Calculated properties

When neutral V_{Te} (site 2 of 2) in TeSe (#5) (36-atom cell) is calculated with HSEsol, the calculated widest gap near the Fermi level is 0.985 eV and the calculated gap between filled and empty levels is 0.985 eV. As measured, undoped Se0.5Te0.5 (alloy, P3121) has an optical gap of 0.75 eV (approximate, nominal composition, optical absorption). When InAl2P3 (#36) is calculated with PBE, the lattice constant a is 11.95 Å, the lattice constant b is 6.902 Å, the lattice constant c is 6.542 Å, the density is 3.222 g/cm³, the mean distance to the nearest neighbour is 2.411 Å and the shortest distance between two atoms is 2.376 Å. We ran PBEsol on beta-Zn2V2O7 (#12) and found that its volume is 12.0 Å³ per atom. Experiment gives it a volume of 12.71 Å³/atom (diffraction). We ran r2SCAN on neutral O_{i} in GeBi3SbTe7 (#156) (36-atom cell, from the pure elements) (remark: doubtful: it includes the strain energy of another functional's geometry) and found that its formation energy is -0.54 eV. We ran PET-OMat-S (machine-learned potential) on neutral B_{i} in Cr2S3 (#148) (30-atom cell, Cr-rich) and found that its formation energy is 1.97 eV. When B substituting for Si (site 3 of 4) in GeSi4 (R-3m) (1 in 32) is calculated with RPBE (remark: doubtful: it includes the strain energy of another functional's geometry), the substitution energy is 0.99 eV. We ran HSE06@PBE on a (11-20)-oriented ordered Mg0.5Zn0.5Te surface (#156) (4.4 Å film) and found that its ionization potential is 6.32 eV. When a (001)-oriented Na2CdSnS4 surface (#121) (6.6 Å film) is calculated with PBEsol, the calculated smallest direct gap is 0.664 eV. When the (0001) surface of Mo3InTe3 (P63/m) (9.1 Å film) is calculated with PBEsol, the electron affinity is 4.40 eV. We ran PBE+D3(BJ) on a neutral S-on-Te antisite (3-fold site) in Bi4S3Te3 (P-1) (30-atom cell) and found that its calculated widest gap near the Fermi level is 0.353 eV and its calculated gap between filled and empty levels is 0.353 eV. Measurements on undoped Bi2Te1.5S1.5 (alloy, R-3m) find a band gap of 0.2 eV (ARPES at 10-80 K). We ran MACE-MPA-0 (machine-learned potential) on Br_{Se} (site 1 of 3) in Mg6S2Se3Te (#156) (1 in 12) and found that its substitution energy is 0.35 eV. When a (11-20)-oriented ordered Sn0.25Ge0.75 surface (#156) (8.3 Å film, hydrogen-capped) is calculated with PBEsol, the surface energy relative to the bulk and H2 molecules is 0.347 J/m². When a (010)-oriented GeSn2N4 surface (#11) (6.6 Å film) is calculated with RPBE (remark: doubtful: it includes the strain energy of another functional's geometry), the surface energy is 1.26 J/m². We ran optB88-vdW on a (001)-oriented Ni3Cd2Sn2 surface (#12) (14.7 Å film) and found that its calculated band gap is 0.00 eV. When ordered Cs0.25K0.75I0.5Br0.5 (#139) is calculated with PBEsol+D3(BJ), the formation energy is -1.88 eV per atom. When Fe3Ni2 (#166) is calculated with LDA (remark: doubtful: it includes the strain energy of another functional's geometry), the formation energy is 0.14 eV per atom. We ran PBE on ordered Zr0.5Ti0.5O2 (#11) and found that its calculated band gap is 2.83 eV. When Zr0.5Ti0.5O2 (alloy, Pbcn) is measured, the band gap is 3.65 eV (diffuse reflectance at room temperature). When a (10-10)-oriented AuAg surface (#166) (5.1 Å film) is calculated with PBE, the mean distance to the nearest neighbour is 2.812 Å, the distance between the film's outermost nuclei is 4.850 Å and the shortest distance between two atoms is 2.786 Å. We ran LDA on Ta2Mo3C5 (#187) and found that its density of states within about 0.4 eV of the Fermi level is 0.405 states/eV per atom. We ran LDA on a (111)-oriented CrAu3 surface (#221) (9.3 Å film) and found that its net magnetic moment is 1.06 μB per atom. When a two-dimensional structure of CdCl2 (#115) (2 layers) is calculated with PBE+D3(BJ), the ionization potential is 7.86 eV. When a two-dimensional structure of ordered Mg0.5Zn0.5I2 (#10) (1 layer) is calculated with r2SCAN+D3(BJ), the calculated band gap is 2.53 eV. When neutral H_{i} in ordered Si0.5Ge0.5 (#4) (32-atom cell, Ge-rich) is calculated with r2SCAN (remark: doubtful), the formation energy is 1.64 eV. When a two-dimensional structure of MoSSe (#164) (4 layers) is calculated with HSE06@PBE, the ionization potential is 4.63 eV. When neutral V_{Zr} in ordered Hf0.9Zr0.1 (#187) (40-atom cell) is calculated with PBEsol, the mean outward shift of the defect site's first shell of neighbours is -0.031 Å and the largest shift of a host atom is 0.126 Å. We ran PET-MAD-S 1.6 (machine-learned potential) on a (001)-oriented W2MoSi6 surface (#21) (19.8 Å film) and found that its surface energy is 1.87 J/m². When a (001)-oriented beta-Co surface (5.2 Å film) is calculated with PBEsol, the work function is 4.86 eV. Experiment gives Co (fcc, Fm-3m) a work function of 5 eV. We ran PET-OMAD-S (machine-learned potential) on PtCuSn2 (#164) and found that its elastic constant C44 is 47.81 GPa. We ran PBE on a (010)-oriented In3PAsSb surface (#8) (8.7 Å film) and found that its electron affinity is 3.90 eV. We ran PBEsol on neutral V_{Ta} in Ba2AlTaO6 (#225) (40-atom cell, from the pure elements) and found that its formation energy is 17.25 eV. When Sn4Ge2HfSiO16 (Fmmm) is calculated with mBJ, the mean electron effective mass is 0.32 electron masses. We ran PBEsol on the (001) surface of MnP-type NiSi (Pnma) (5.5 Å film) and found that its surface energy is 2.06 J/m².